{"formula": "Li3Nd2ErSe2S4 (0001) surface", "sg": "P-3m1", "case": "alternative termination", "xc": "DFT (r2SCAN)", "remark": "may be polar", "surface energy per unit area [J m⁻²]": 1.0}
{"formula": "MoCr2C2N", "sg": "R-3m", "xc": "DFT-PBE", "V/N [Å³ per atom]": 9}
{"formula": "CePt2Al2", "sg": "P4/nmm", "xc": "DFT (r2SCAN)", "density ρ [g/cm³]": 10.20, "energy relative to competing phases [meV atom⁻¹]": -25, "E_coh per atom [eV atom⁻¹]": 5.68, "total DOS at the Fermi energy [per eV per atom]": 0.78}
{"formula": "Sr2YTaO6", "sg": "P2_1/c", "xc": "DFT-PBEsol", "V/N [Å³ per atom]": 14, "measured": "volume = 14.04 Å³/atom (293 K, diffraction)"}